Simulation summary

δ-tantalum nitride [#225], at a pressure of 5 GPa by HSE06 → volume 10.4 Å³ per atom [observed: TaN (P6/mmm) at ambient pressure: volume = 11.28 Å³/atom (diffraction)]
Ni4PtPdB2 [#38], (001)-plane biaxial strain: +0.8% by r2SCAN+rVV10 → volume 10.3 Å³ per atom